Calculated properties

Mn3Li4O7 [#2] | r2SCAN+U | V/N 8.9 Å^3/atom
Pt2HoSi2 [#129] | r2SCAN | V/N 17.0 Å^3/atom
FeNbGe [#189] | r2SCAN | V/N 14.7 Å^3/atom
ZrCuAu [I4mm] | r2SCAN | V/N 17.1 Å^3/atom
Ni3Pr7 [#186] | BEEF-vdW | V/N 28.3 Å^3/atom
In3ZnLa [#107] | r2SCAN+rVV10 | V/N 24.5 Å^3/atom
cubic antiperovskite Ca3AsN | r2SCAN | V/N 21.2 Å^3/atom [measured: Ca3AsN (Pnma): volume = 21.54 Å³/atom (diffraction)]
HgDy4 [#139] | r2SCAN | V/N 29.0 Å^3/atom
SnInLiO4 [#74] | r2SCAN+rVV10 | V/N 12.6 Å^3/atom
Al3Pd4La2 [#12] | r2SCAN | V/N 22.2 Å^3/atom
Y2In [P63/mmc] | r2SCAN | V/N 28.4 Å^3/atom [measured: volume = 28.26 Å³/atom (diffraction)]
ordered Hg0.75Zn0.25S [#215] | r2SCAN | V/N 24.2 Å^3/atom